First-principles data

ordered Cd₀.₂₅Hg₀.₂₅Zn₀.₅S (No. 160) by rev-vdW-DF2 (remark: doubtful: it includes the strain energy of another functional's geometry) -> heat of formation -0.6 eV per atom
Zr₂PtPdGe₂ (No. 187) by PET-OMAD-S (machine-learned potential) -> second-order elastic constant C44 57.63 GPa, Hill-averaged Poisson ratio 0.341, polycrystalline longitudinal sound velocity 4.547 km s⁻¹, speed of sound (shear waves, polycrystal) 2.234 km s⁻¹, elastic Debye temperature θD 291.1 K
tetragonal bismuth oxide bromide by PBEsol -> volume 21 A^3/atom [lab value: volume = 20.64 Å³/atom (diffraction)]
NaAlS₂ (No. 160) by MS2 (remark: doubtful: it includes the strain energy of another functional's geometry) -> heat of formation -1.3 eV per atom
Ba₂AuN (No. 160) by PBEsol -> theoretical minimum direct band gap 0.895 eV
Sn3SiGe4 (Cm), at 0.5 GPa by PET-OMAD-S (machine-learned potential) -> volume 26 A^3/atom
PtCuAgSb (No. 216) by SevenNet-0 (machine-learned potential) (remark: without LO-TO splitting) -> ω_max(Γ) 120 1/cm
BaTeF6 (C2/m) by HSE06 (remark: doubtful) -> theoretical band-gap energy 5.7 eV
yttrium(III) selenide (No. 167) by r2SCAN -> heat of formation -2.2 eV per atom
SrCaCdI₆ (No. 149) by r2SCAN+D3(BJ) -> volume 41 A^3/atom
HfO2 (Pca21), at 5 GPa by HSE06 -> theoretical band-gap energy 6.1 eV [lab value: HfO2 (monoclinic, P21/c) at ambient pressure: band gap = 6.0 eV (approximate)]
Hf₂VC (No. 194) by r2SCAN+D3(BJ) -> heat of formation -0.3 eV per atom